Crystal	Symmetry	System	Theory	Average volume per atom [Å3/atom]	experimental value
NaZnHF2	Pmmm, #47	-	PBEsol	11.0	-
Ge3C	P-4m2, #115	under uniaxial strain of +2% in the [100] direction	optB86b-vdW	17.8	-
PtSn3P2	P1	-	PBEsol	22.5	-
LaTaO4	Cmc21	+1.2% biaxial strain in the (001) plane	PET-OMAD-S+D3(BJ) (machine-learned potential)	14.0	unstrained LaTaO4 (Cmc21): volume 13.61 Å³/atom (diffraction)